monoclinic Hf₃MoSi₄ [Pm] by PET-OMat-S (machine-learned potential) (remark: without LO-TO splitting) => highest Γ-point phonon frequency 410 cm-1
orthorhombic Nb₂CSi [Pmmn], in the Hf₂CSi lattice by DFT (PBE) => electronic density of states near the Fermi level (within about 0.2 eV) 0.559 states/eV per atom
rhombohedral ordered ZnS₀.₆Se₀.₄ [R3m], at 1 GPa by r2SCAN+D3(BJ)-ATM => directionally averaged hole effective mass (harmonic mean) 0.390 m_e
YInSe₂Cl₂, two-dimensional (2D) nanosheet, in the YInTe₂Cl₂ lattice by DFT (PBEsol) => electron effective mass 0.51 m_e
Ga4PAs3 [P-4m2] by DFT (r2SCAN) => V/N 22.3 Å3/atom
tetragonal ordered Ge₀.₉Si₀.₁ [I4̄m2] by DFT (PBE) => V/N 23.7 Å3/atom
monoclinic ordered Ga₀.₈Al₀.₂P [Cm], biaxially strained by +2% in the (001) plane by DFT (PBE) (remark: doubtful) => electron effective mass 0.27 m_e
HfW2VN2 [P4mm], at 6 GPa by DFT-LDA => electronic density of states near the Fermi level (within about 0.2 eV) 0.420 states/eV per atom
chalcopyrite CuTlSe₂ by DFT (r2SCAN) => computed bandgap 0.00 eV
orthorhombic NbAlB₄ [Pmmm], biaxially strained by +1.2% in the (100) plane by PET-MAD-S 1.6 (machine-learned potential) => V/N 9.1 Å3/atom
orthorhombic PtPdNiSi₆ [Imm2] by DFT (PBEsol) => V/N 15.0 Å3/atom
Ca3WO6 [R-3] by DFT (PBEsol) (remark: without LO-TO splitting) => highest Γ-point phonon frequency 795 cm-1; vs experiment: Ca3WO6 (P21/c): highest zone-centre phonon = 811 cm⁻¹ (powder, Raman)
orthorhombic SnGeSi₂O₈ [Imm2] by HSE06@PBE => computed bandgap 4.64 eV
tetragonal CrNbN₂ [P4/mmm], AFM, alternating (110) planes by DFT (PBEsol) => computed bandgap 0.00 eV
HfTi3O8 [C222], +2.4% uniaxial strain along [010] by DFT-LDA => computed bandgap 2.36 eV
orthorhombic ordered Sn₀.₁Si₀.₉ [Imm2] by PET-OMAD-S (machine-learned potential) => isotropic shear modulus μ (Hill approximation) 43.02 GPa, E_VRH 109.6 GPa, ν (Hill average) 0.273, empirically estimated Vickers hardness 6.496 GPa, aggregate compressional wave velocity VP 6.885 km s⁻¹, isotropic aggregate VS 3.845 km s⁻¹
orthorhombic Fe₃PtNi₈ [Pmmm], biaxially strained by -1.5% in the (001) plane by MACE-MPA-0 (machine-learned potential) => E(ε) − E(0) 5.190 meV per atom, average in-plane stress (tensile positive) -4.946 GPa
AlB3As4 [C2/m] by GFN1-xTB (tight binding) => electronic density of states near the Fermi level (within about 0.4 eV) 0.323 states/eV per atom
cubic ordered Mg₀.₇₅Zn₀.₂₅O [Pm3̄m], biaxially strained by +1.6% in the (001) plane by DFT (PBE) (remark: without LO-TO splitting) => highest Γ-point phonon frequency 520 cm-1
rock-salt InN [Fm-3m], on the lattice of HfN by DFT (r2SCAN) => computed direct band gap 2.449 eV; vs experiment: unstrained InN (P63mc): band gap = 0.7 eV (photoluminescence)
rhombohedral SbI₃ by PBE+D3 => V/N 42.2 Å3/atom; vs experiment: volume = 42.20 Å³/atom (diffraction)
Bi₂In₂SeTe₅, two-dimensional (2D) nanosheet by PBE0@PBE (remark: doubtful) => ionization energy 5.89 eV
monoclinic CoNi₂Cu₃ [Cm] by DFT (PBEsol) => cell length a 6.722 Å, length of lattice vector b 4.068 Å, cell length c 4.809 Å, density 9.291 g cm⁻³, average nearest-neighbour interatomic distance 2.397 Å, β (conventional cell) 94.03 °
orthorhombic GeZr₂SiO₈ [Cmm2], in the HfZr₂SiO₈ lattice by HSEsol => computed bandgap 3.64 eV
tetragonal Y₂O₂Te [I4/mmm], biaxially strained by +1% in the (001) plane by DFT (PBEsol) => static dielectric constant κ 24.9
trigonal ordered CdS₀.₅Se₀.₅ [P3m1] by GW (G₀W₀@PBEsol) => computed direct band gap 1.333 eV
rhombohedral ordered MnSi₀.₂₅Ge₀.₇₅ [R3] by PET-OMat-S (machine-learned potential) => V/N 13.2 Å3/atom
β-GeTe by PBEsol+SOC (remark: doubtful: the gap is so narrow that the bands may be crossed or inverted) => computed direct band gap 0.058 eV
rhombohedral ordered Ge₀.₇Si₀.₃ [R3m], biaxially strained by -1.5% in the (0001) plane by GFN1-xTB (tight binding) => E(ε) − E(0) 5.159 meV per atom, average in-plane stress (tensile positive) -2.392 GPa
trigonal In₂AlAs₂Sb [P3m1], biaxially strained by -0.8% in the (0001) plane by MACE-MPA-0 (machine-learned potential) => E(ε) − E(0) 1.093 meV per atom, average in-plane stress (tensile positive) -0.750 GPa
SnSi4C5 [I-4m2] by DFT (r2SCAN) (remark: doubtful: it includes the strain energy of another functional's geometry) => ΔHf -0.07 eV atom⁻¹
cubic WS₃ [Pm3̄m] by SevenNet-0 (machine-learned potential) => lowest zone-center optical phonon frequency (negative if imaginary) -139.6 cm-1